Computed values

In2AlAs3 (P3m1), -3.6% uniaxial strain along [11-20] | GGA-PBEsol | mean ε_trans 0.993 %
GeSe, sheet | HSE06@PBE | calculated minimum vertical band gap 1.254 eV
cassiterite (tin(IV) oxide), -1% uniaxial strain parallel to [001] | GLLB-SC | calculated minimum vertical band gap 3.105 eV; vs observed: unstrained SnO2 (P42/mnm): band gap = 3.6 eV (300 K, optical)
W2Mo (P-3m1), -1.5% biaxial strain in the (0001) plane | EAM (force field) | E_strained − E_unstrained 11.77 meV per atom | average in-plane normal stress (+ tensile, − compressive) -7.987 GPa